Simulation summary

MACE-MPA-0+D3(BJ) (machine-learned potential) gives AgGaCl4 [C2/m] a cell volume per atom of 23.7 A^3/atom.
DFT-r2SCAN gives Cd5SeTe4 [I4/mmm] (remark: doubtful: it includes the strain energy of another functional's geometry) a formation enthalpy of -0.42 eV atom⁻¹.
DFT-PBE gives zinc-blende AlN a bulk modulus of 189 GPa. Experiment gives AlN (wurtzite, P63mc) a bulk modulus of 210 GPa (derived from measured elastic constants).
DFT-PBEsol gives the sodium lanthanum titanium sulfide NaLaTi₂S₆ [P4/mmm, #123] an electronic density of states near the Fermi level (within about 0.2 eV) of 0.210 states/eV per atom.
DFT-PBE predicts that BaNiP [P213] has a cell volume per atom of 21.4 A^3/atom.
PET-MAD-S 1.6 (machine-learned potential) predicts that ordered In₀.₅Al₀.₅N [R3m, #160] has a formation enthalpy of -0.76 eV atom⁻¹.
DFT-PBEsol gives the yttrium scandium gallium nitride YSc₂GaN₄ [Cm, #8] (under an applied pressure of 8 GPa) a unit-cell edge length a of 10.35 Å, a unit-cell parameter b of 3.147 Å, a cell length c of 5.574 Å, a D_calc of 5.634 g/cm^3, an average nearest-neighbor distance of 2.148 Å and a shortest Sc–X distance (X in the first shell) of 2.126 Å.
DFT-PBE gives zinc-blende Si₀.₅Ge₀.₅ (+0.75% (001) biaxial strain) (remark: without LO-TO splitting) a maximum zone-center phonon frequency (no LO-TO splitting) of 396 cm-1. Experiment gives Si0.5Ge0.5 (diamond-type random alloy, Fd-3m) a highest zone-centre phonon of 490 cm⁻¹ (film, 300 K, Raman scattering).